| Compound | Symmetry | System | Functional | Mean atomic volume [Å³/atom] | lab value |
|---|---|---|---|---|---|
| Ta-Pt compound TaPt | P4/mmm, No. 123 | - | DFT-r2SCAN | 16.1 | - |
| fluorite-type PtAl2 | - | - | HSE12s | 17.1 | volume 17.20 Å³/atom (diffraction) |
| Ir-Al compound IrAl4 | R-3m, No. 166 | - | optPBE-vdW | 15.9 | - |
| ordered In0.6Al0.4P0.4As0.6 | R3m, No. 160 | (0001)-plane biaxial strain: -1% | DFT-PBEsol | 24.5 | - |
| TiRh4Zn2Al | P4/mmm | - | PET-OMat-S (machine-learned potential) | 13.9 | - |
| TiGeSi2O8 | Immm, No. 71 | - | r2SCAN+D3(BJ) | 8.8 | - |
| ZnIn2HfO6 | R3 | - | MACE-MPA-0 (machine-learned potential) | 12.5 | - |
| BSeCl | Amm2, No. 38 | - | DFT (LDA) | 22.7 | - |
| Pd2ZnAl | P4/mmm | - | DFT-PBEsol | 13.9 | - |
| CsCl-type LiPd | - | (111)-plane biaxial strain: +1% | TPSS | 13.1 | unstrained LiPd (Pm-3m): volume 13.31 Å³/atom (diffraction) |
| mercury oxide (HgO) | R3m, No. 160 | - | CAM-B3LYP | 17.6 | HgO (Imm2): volume 16.13 Å³/atom (diffraction) |
| Ba-Cu-Ga compound BaCu2Ga | C2/m, No. 12 | - | MACE-MPA-0 (machine-learned potential) | 23.2 | - |
| potassium sodium zinc oxide (KNaZnO2) | C2/c, No. 15 | - | vdW-DF3-opt1 | 14.9 | KNaZnO2 (P21/c): volume 15.13 Å³/atom (diffraction) |
| yttrium gallium silicide (Y2GaSi2) | Immm, No. 71 | - | DFT-r2SCAN | 20.5 | - |
| ordered Sc0.25In0.25Ga0.5N | P3m1, No. 156 | - | DFT-r2SCAN | 13.2 | - |
| sodium gold sulfide (NaAuS2) | P4/mbm, No. 127 | - | DFT-PBEsol | 21.1 | - |
| C15 LaNi2 | - | - | DFT-r2SCAN | 16.3 | volume 15.86 Å³/atom (diffraction) |
| SrSeS | Cmcm, No. 63 | - | DFT (LDA) | 25.4 | - |
| Ta-Nb-W compound Ta4NbW | C2/m, No. 12 | (010)-plane biaxial strain: -1.6% | PET-OMAD-S (machine-learned potential) | 17.1 | - |
| SiO2 | C2221 | - | Vashishta (force field) | 14.4 | volume 15.08 Å³/atom (diffraction) |
| Ca4Pd4ZnHg | C2/m | - | DFT-PBEsol | 21.3 | - |
| YSc2Al3N6 | P3m1 | - | DFT-r2SCAN | 10.4 | - |
| Pb3ZnS3Se | P3m1, No. 156 | - | DFT (LDA) | 28.3 | - |
| ordered In0.375Ga0.625N | P3m1, No. 156 | - | DFT-PBEsol | 12.9 | - |
| barium titanium oxide (BaTiO3) | C222_1, No. 20 | - | DFT-HSE06 | 13.2 | BaTiO3 (R3m): volume 12.83 Å³/atom (diffraction) |
| copper aluminum selenide (CuAlSe2) | R3m, No. 160 | - | r2SCAN+D3(BJ) | 21.4 | CuAlSe2 (I-42d): volume 21.54 Å³/atom (diffraction) |
| Ti3ZnAl2 | P4/mmm | - | SevenNet-l3i5 (machine-learned potential) | 15.8 | - |
| Fr2K2OI2 | I4/mmm, No. 139 | - | PBE0-1/3 | 42.1 | - |
| In2SbBi | I-42d, No. 122 | - | DFT-r2SCAN | 36.9 | - |
| BeSe | P42/mnm | -1% uniaxial strain along [001] | PBEsol0 | 17.4 | - |
| Ba2Zn2SiSn | P-6m2 | - | r2SCAN+SOC | 29.4 | - |
| Cs2AcLaS3O | Pm, No. 6 | - | BLYP | 34.0 | - |